- KYGe4 [P-3m1]: PBEsol volume 24 Å³ per atom
- ZrI<sub>3</sub> [P6<sub>3</sub>/mcm]: r2SCAN+rVV10, for the best-conducting or the mean polarisation energy of the lowest plasmon for the best-conducting or the mean polarisation 1.55 eV
- Li3CoNi3Al7 [R3m]: r2SCAN density 4.31 g/cm³, energy above competing phases 16 meV/atom, cohesive energy 3.94 eV/atom, states at Fermi level 0.32 per eV per atom
- RbCdAs<sub>3</sub>O<sub>6</sub> [P3], start: HSE06: GW (G0W0 from HSE06) computed band gap 4.5 eV
- CaMgSn [Pnma]: r2SCAN, for the best-conducting or the mean polarisation photon energy at which transitions between bands give an ε2 of 1 for the best-conducting or the mean polarisation 0.87 eV
- Sn<sub>3</sub>WO<sub>6</sub> [R3]: PBE formation energy -1.5 eV per atom
- KNaTiO<sub>3</sub> [C2/c]: HSE06 electronic permittivity 2.95, lowest optical vibration at Γ 71 cm⁻¹, highest vibration at Γ, with the longitudinal shift 883 cm⁻¹
- beta-cristobalite SiO<sub>2</sub> [Fd-3m]: HSE06 computed least direct gap 7.16 eV [measured: SiO2 (P42/mnm): optical gap 8.75 eV (single crystal, 290 K, optical absorption threshold)]
- Li<sub>2</sub>InGe [Fm-3m]: r2SCAN volume 17 Å³ per atom
- ZrO<sub>2</sub> [P2<sub>1</sub>/m]: r2SCAN+rVV10 volume 12 Å³ per atom [measured: ZrO2 (P21/c): volume 11.74 Å³/atom (diffraction)]
- Li<sub>2</sub>SnGeS<sub>4</sub> [Fmm2]: r2SCAN+rVV10 net magnetic moment 0.0 μB per atom
- BaSrMg<sub>4</sub>N<sub>4</sub> [P-3m1]: r2SCAN net magnetic moment 0.0 μB per atom